Calculated properties

Crystal & Space group & Method & Remark & Result & expt. \\
\hline
trigonal intermetallic SrScZn2Ga2 & P-3m1, no. 164 & DFT-r2SCAN & metallic, and in good metals electrons carry most of the heat & electronic thermal conductivity κe at room temperature estimated using the Wiedemann-Franz law 28 W/m·K; bulk-to-shear modulus ratio 1.35; P-wave velocity VP 4.80 km s⁻¹; shear sound velocity 2.93 km s⁻¹; average elastic wave velocity vm 3.24 km s⁻¹; θ_Debye 350 K; minimum lattice thermal conductivity 0.78 W/m·K & - \\
CoAl6Si2 & P-62m & DFT-r2SCAN & metallic, and in good metals electrons carry most of the heat & electronic thermal conductivity κe at room temperature estimated using the Wiedemann-Franz law 61 W/m·K; bulk-to-shear modulus ratio 1.53; P-wave velocity VP 7.59 km s⁻¹; shear sound velocity 4.49 km s⁻¹; average elastic wave velocity vm 4.97 km s⁻¹; θ_Debye 599 K; minimum lattice thermal conductivity 1.5 W/m·K & - \\
orthorhombic intermetallic Sr2Pd2Al & Fdd2, no. 43 & DFT-r2SCAN & metallic, and in good metals electrons carry most of the heat & electronic thermal conductivity κe at room temperature estimated using the Wiedemann-Franz law 9.6 W/m·K; bulk-to-shear modulus ratio 2.23; P-wave velocity VP 3.93 km s⁻¹; shear sound velocity 2.08 km s⁻¹; average elastic wave velocity vm 2.33 km s⁻¹; θ_Debye 238 K; minimum lattice thermal conductivity 0.53 W/m·K & - \\
trigonal mercury antimonide HgSb2 & P-3m1, no. 164 & r2SCAN+rVV10 & metallic, and in good metals electrons carry most of the heat & κe at room temperature (Wiedemann–Franz, r2SCAN) 21 W/m·K; bulk-to-shear modulus ratio 1.93; P-wave velocity VP 2.54 km s⁻¹; shear sound velocity 1.41 km s⁻¹; average elastic wave velocity vm 1.57 km s⁻¹; θ_Debye 153 K; minimum lattice thermal conductivity 0.32 W/m·K & - \\
cubic intermetallic Zr3Au2Al & Fd-3m, no. 227 & DFT-r2SCAN & metallic, and in good metals electrons carry most of the heat & electronic thermal conductivity κe at room temperature estimated using the Wiedemann-Franz law 3.6 W/m·K; bulk-to-shear modulus ratio 2.91; P-wave velocity VP 4.44 km s⁻¹; shear sound velocity 2.15 km s⁻¹; average elastic wave velocity vm 2.42 km s⁻¹; θ_Debye 267 K; minimum lattice thermal conductivity 0.67 W/m·K & - \\
orthorhombic intermetallic YCu3Zn2 & Cmmm, no. 65 & DFT-r2SCAN & metallic, and in good metals electrons carry most of the heat & electronic thermal conductivity κe at room temperature estimated using the Wiedemann-Franz law 51 W/m·K; bulk-to-shear modulus ratio 2.29; P-wave velocity VP 4.85 km s⁻¹; shear sound velocity 2.55 km s⁻¹; average elastic wave velocity vm 2.85 km s⁻¹; θ_Debye 342 K; minimum lattice thermal conductivity 0.90 W/m·K & - \\
Ba4PtGa3 & Pmm2 & DFT-r2SCAN & metallic, and in good metals electrons carry most of the heat & electronic thermal conductivity κe at room temperature estimated using the Wiedemann-Franz law 3.4 W/m·K; bulk-to-shear modulus ratio 2.82; P-wave velocity VP 2.65 km s⁻¹; shear sound velocity 1.30 km s⁻¹; average elastic wave velocity vm 1.46 km s⁻¹; θ_Debye 135 K; minimum lattice thermal conductivity 0.28 W/m·K & - \\
rhombohedral indium tin oxide In3SnO6 & R-3, no. 148 & DFT-r2SCAN & metallic, and in good metals electrons carry most of the heat & electronic thermal conductivity κe at room temperature estimated using the Wiedemann-Franz law 44 W/m·K; bulk-to-shear modulus ratio 2.94; P-wave velocity VP 5.66 km s⁻¹; shear sound velocity 2.74 km s⁻¹; average elastic wave velocity vm 3.08 km s⁻¹; θ_Debye 385 K; minimum lattice thermal conductivity 1.1 W/m·K & - \\
LaCo2B2 & I4/mmm & DFT-r2SCAN & metallic, and in good metals electrons carry most of the heat & electronic thermal conductivity κe at room temperature estimated using the Wiedemann-Franz law 32 W/m·K; bulk-to-shear modulus ratio 1.65; P-wave velocity VP 6.10 km s⁻¹; shear sound velocity 3.53 km s⁻¹; average elastic wave velocity vm 3.92 km s⁻¹; θ_Debye 494 K; minimum lattice thermal conductivity 1.3 W/m·K & - \\
NbCu2Zn3 & P4/mmm & DFT-r2SCAN & metallic, and in good metals electrons carry most of the heat & electronic thermal conductivity κe at room temperature estimated using the Wiedemann-Franz law 67 W/m·K; bulk-to-shear modulus ratio 2.33; P-wave velocity VP 5.16 km s⁻¹; shear sound velocity 2.70 km s⁻¹; average elastic wave velocity vm 3.02 km s⁻¹; θ_Debye 377 K; minimum lattice thermal conductivity 1.0 W/m·K & - \\
cubic intermetallic ZrV4Mo & F-43m, no. 216 & DFT-r2SCAN & metallic, and in good metals electrons carry most of the heat & Wiedemann–Franz estimate of the electron thermal conductivity in PBEsol at room temperature 6.7 W/m·K; bulk-to-shear modulus ratio 7.70; P-wave velocity VP 5.49 km s⁻¹; shear sound velocity 1.83 km s⁻¹; average elastic wave velocity vm 2.08 km s⁻¹; θ_Debye 250 K; minimum lattice thermal conductivity 0.83 W/m·K & - \\
orthorhombic intermetallic Sr2Pt2Cu & Immm, no. 71 & DFT-r2SCAN & metallic, and in good metals electrons carry most of the heat & electronic thermal conductivity κe at room temperature estimated using the Wiedemann-Franz law 57 W/m·K; bulk-to-shear modulus ratio 2.32; P-wave velocity VP 3.64 km s⁻¹; shear sound velocity 1.90 km s⁻¹; average elastic wave velocity vm 2.13 km s⁻¹; θ_Debye 224 K; minimum lattice thermal conductivity 0.52 W/m·K & - \\
trigonal Pt2La2SbP & P3m1, no. 156 & DFT-r2SCAN & metallic, and in good metals electrons carry most of the heat & electronic thermal conductivity κe at room temperature estimated using the Wiedemann-Franz law 11 W/m·K; bulk-to-shear modulus ratio 2.74; P-wave velocity VP 4.01 km s⁻¹; shear sound velocity 1.99 km s⁻¹; average elastic wave velocity vm 2.23 km s⁻¹; θ_Debye 232 K; minimum lattice thermal conductivity 0.54 W/m·K & - \\
tetragonal Mo2PrSi2C & P4/mmm, no. 123 & DFT-r2SCAN & metallic, and in good metals electrons carry most of the heat & Wiedemann–Franz estimate of the electron thermal conductivity in PBEsol at room temperature 18 W/m·K; bulk-to-shear modulus ratio 1.74; P-wave velocity VP 6.78 km s⁻¹; shear sound velocity 3.87 km s⁻¹; average elastic wave velocity vm 4.30 km s⁻¹; θ_Debye 506 K; minimum lattice thermal conductivity 1.3 W/m·K & - \\
rock-salt DySb & - & r2SCAN+rVV10 & metallic, and in good metals electrons carry most of the heat & κe at room temperature (Wiedemann–Franz, r2SCAN) 33 W/m·K; bulk-to-shear modulus ratio 1.59; P-wave velocity VP 3.93 km s⁻¹; shear sound velocity 2.30 km s⁻¹; average elastic wave velocity vm 2.55 km s⁻¹; θ_Debye 246 K; minimum lattice thermal conductivity 0.50 W/m·K & - \\
ZrGe & Fm-3m & DFT-r2SCAN & metallic, and in good metals electrons carry most of the heat & electronic thermal conductivity κe at room temperature estimated using the Wiedemann-Franz law 26 W/m·K; bulk-to-shear modulus ratio 2.18; P-wave velocity VP 5.30 km s⁻¹; shear sound velocity 2.83 km s⁻¹; average elastic wave velocity vm 3.16 km s⁻¹; θ_Debye 344 K; minimum lattice thermal conductivity 0.81 W/m·K & - \\
tetragonal intermetallic RuPtAl2 & P4/mmm, no. 123 & DFT-r2SCAN & metallic, and in good metals electrons carry most of the heat & electronic thermal conductivity κe at room temperature estimated using the Wiedemann-Franz law 240 W/m·K; bulk-to-shear modulus ratio 1.79; P-wave velocity VP 6.01 km s⁻¹; shear sound velocity 3.40 km s⁻¹; average elastic wave velocity vm 3.78 km s⁻¹; θ_Debye 472 K; minimum lattice thermal conductivity 1.3 W/m·K & - \\
orthorhombic zirconium zinc germanide ZrZn2Ge2 & Cmcm, no. 63 & DFT-r2SCAN & metallic, and in good metals electrons carry most of the heat & electronic thermal conductivity κe at room temperature estimated using the Wiedemann-Franz law 21 W/m·K; bulk-to-shear modulus ratio 2.10; P-wave velocity VP 4.92 km s⁻¹; shear sound velocity 2.66 km s⁻¹; average elastic wave velocity vm 2.96 km s⁻¹; θ_Debye 346 K; minimum lattice thermal conductivity 0.88 W/m·K & - \\
orthorhombic intermetallic LaNiAl2 & Cmcm, no. 63 & DFT-r2SCAN & metallic, and in good metals electrons carry most of the heat & electronic thermal conductivity κe at room temperature estimated using the Wiedemann-Franz law 25 W/m·K; bulk-to-shear modulus ratio 1.79; P-wave velocity VP 5.22 km s⁻¹; shear sound velocity 2.95 km s⁻¹; average elastic wave velocity vm 3.28 km s⁻¹; θ_Debye 361 K; minimum lattice thermal conductivity 0.84 W/m·K & - \\
trigonal zirconium aluminum carbide ZrAl4C4 & P-3m1, no. 164 & DFT-r2SCAN & metallic, and in good metals electrons carry most of the heat & electronic thermal conductivity κe at room temperature estimated using the Wiedemann-Franz law 7.7 W/m·K; bulk-to-shear modulus ratio 1.42; P-wave velocity VP 9.64 km s⁻¹; shear sound velocity 5.81 km s⁻¹; average elastic wave velocity vm 6.42 km s⁻¹; θ_Debye 840 K; minimum lattice thermal conductivity 2.3 W/m·K & - \\
Ba2NiGe & R3m & r2SCAN+rVV10 & metallic, and in good metals electrons carry most of the heat & κe at room temperature (Wiedemann–Franz, r2SCAN) 13 W/m·K; bulk-to-shear modulus ratio 3.11; P-wave velocity VP 2.31 km s⁻¹; shear sound velocity 1.10 km s⁻¹; average elastic wave velocity vm 1.23 km s⁻¹; θ_Debye 112 K; minimum lattice thermal conductivity 0.23 W/m·K & - \\
hexagonal intermetallic Y3PdAl5 & P-62m, no. 189 & DFT-r2SCAN & metallic, and in good metals electrons carry most of the heat & electronic thermal conductivity κe at room temperature estimated using the Wiedemann-Franz law 31 W/m·K; bulk-to-shear modulus ratio 1.37; P-wave velocity VP 6.21 km s⁻¹; shear sound velocity 3.78 km s⁻¹; average elastic wave velocity vm 4.18 km s⁻¹; θ_Debye 453 K; minimum lattice thermal conductivity 1.0 W/m·K & - \\
hexagonal Nb4GeSiC2 & P-6m2, no. 187 & DFT-r2SCAN & metallic, and in good metals electrons carry most of the heat & electronic thermal conductivity κe at room temperature estimated using the Wiedemann-Franz law 34 W/m·K; bulk-to-shear modulus ratio 1.89; P-wave velocity VP 7.02 km s⁻¹; shear sound velocity 3.91 km s⁻¹; average elastic wave velocity vm 4.36 km s⁻¹; θ_Debye 536 K; minimum lattice thermal conductivity 1.4 W/m·K & - \\
trigonal intermetallic BaMgZn2Ga2 & P-3m1, no. 164 & DFT-r2SCAN & metallic, and in good metals electrons carry most of the heat & electronic thermal conductivity κe at room temperature estimated using the Wiedemann-Franz law 25 W/m·K; bulk-to-shear modulus ratio 1.57; P-wave velocity VP 4.23 km s⁻¹; shear sound velocity 2.48 km s⁻¹; average elastic wave velocity vm 2.75 km s⁻¹; θ_Debye 292 K; minimum lattice thermal conductivity 0.65 W/m·K & - \\
SrScAg2 & P4/mmm & DFT-r2SCAN & metallic, and in good metals electrons carry most of the heat & electronic thermal conductivity κe at room temperature estimated using the Wiedemann-Franz law 31 W/m·K; bulk-to-shear modulus ratio 2.47; P-wave velocity VP 3.63 km s⁻¹; shear sound velocity 1.86 km s⁻¹; average elastic wave velocity vm 2.09 km s⁻¹; θ_Debye 215 K; minimum lattice thermal conductivity 0.49 W/m·K & - \\
hexagonal scandium palladium silicide ScPdSi & P-62m, no. 189 & DFT-r2SCAN & metallic, and in good metals electrons carry most of the heat & electronic thermal conductivity κe at room temperature estimated using the Wiedemann-Franz law 20 W/m·K; bulk-to-shear modulus ratio 1.96; P-wave velocity VP 6.24 km s⁻¹; shear sound velocity 3.44 km s⁻¹; average elastic wave velocity vm 3.83 km s⁻¹; θ_Debye 450 K; minimum lattice thermal conductivity 1.1 W/m·K & ScPdSi (orthorhombic TiNiSi type, Pnma): Debye temperature 354 K (calorimetric, heat capacity) \\
Sc3AgAl3Ge2 & P-62m & DFT-r2SCAN & metallic, and in good metals electrons carry most of the heat & electronic thermal conductivity κe at room temperature estimated using the Wiedemann-Franz law 13 W/m·K; bulk-to-shear modulus ratio 1.80; P-wave velocity VP 5.95 km s⁻¹; shear sound velocity 3.36 km s⁻¹; average elastic wave velocity vm 3.74 km s⁻¹; θ_Debye 425 K; minimum lattice thermal conductivity 1.0 W/m·K & - \\
tetragonal strontium silver germanide SrAgGe3 & I4mm, no. 107 & DFT-r2SCAN & metallic, and in good metals electrons carry most of the heat & electronic thermal conductivity κe at room temperature estimated using the Wiedemann-Franz law 24 W/m·K; bulk-to-shear modulus ratio 2.75; P-wave velocity VP 3.90 km s⁻¹; shear sound velocity 1.93 km s⁻¹; average elastic wave velocity vm 2.17 km s⁻¹; θ_Debye 230 K; minimum lattice thermal conductivity 0.55 W/m·K & - \\
orthorhombic intermetallic Sr3Mg3In8 & Immm, no. 71 & DFT-r2SCAN & metallic, and in good metals electrons carry most of the heat & electronic thermal conductivity κe at room temperature estimated using the Wiedemann-Franz law 22 W/m·K; bulk-to-shear modulus ratio 1.62; P-wave velocity VP 3.72 km s⁻¹; shear sound velocity 2.16 km s⁻¹; average elastic wave velocity vm 2.40 km s⁻¹; θ_Debye 237 K; minimum lattice thermal conductivity 0.49 W/m·K & - \\
Ti4AgAl5 & P4/mmm & DFT-r2SCAN & metallic, and in good metals electrons carry most of the heat & electronic thermal conductivity κe at room temperature estimated using the Wiedemann-Franz law 32 W/m·K; bulk-to-shear modulus ratio 1.78; P-wave velocity VP 6.83 km s⁻¹; shear sound velocity 3.87 km s⁻¹; average elastic wave velocity vm 4.30 km s⁻¹; θ_Debye 507 K; minimum lattice thermal conductivity 1.3 W/m·K & - \\
tetragonal terbium ruthenium silicide TbRu2Si2 & I4/mmm, no. 139 & DFT-r2SCAN & metallic, and in good metals electrons carry most of the heat & electronic thermal conductivity κe at room temperature estimated using the Wiedemann-Franz law 49 W/m·K; bulk-to-shear modulus ratio 1.83; P-wave velocity VP 5.76 km s⁻¹; shear sound velocity 3.24 km s⁻¹; average elastic wave velocity vm 3.61 km s⁻¹; θ_Debye 421 K; minimum lattice thermal conductivity 1.0 W/m·K & - \\
B2 GaRu & - & DFT-r2SCAN & metallic, and in good metals electrons carry most of the heat & electronic thermal conductivity κe at room temperature estimated using the Wiedemann-Franz law 70 W/m·K; bulk-to-shear modulus ratio 2.20; P-wave velocity VP 5.89 km s⁻¹; shear sound velocity 3.13 km s⁻¹; average elastic wave velocity vm 3.50 km s⁻¹; θ_Debye 438 K; minimum lattice thermal conductivity 1.2 W/m·K & - \\